DFT results

NiAs-type PtSn (P6_3/mmc, #194) by PBEsol => volume 20 Å³ per atom; vs experiment: volume 19.78 Å³/atom (diffraction)
β-AgI (P63mc) by GFN1-xTB (tight binding) => volume 36 Å³ per atom; vs experiment: volume 34.03 Å³/atom (diffraction)
AlIn3 (I4/mmm) by PBEsol => volume 24 Å³ per atom
AlCu3 (Pmmm, #47) by PBEsol => volume 12 Å³ per atom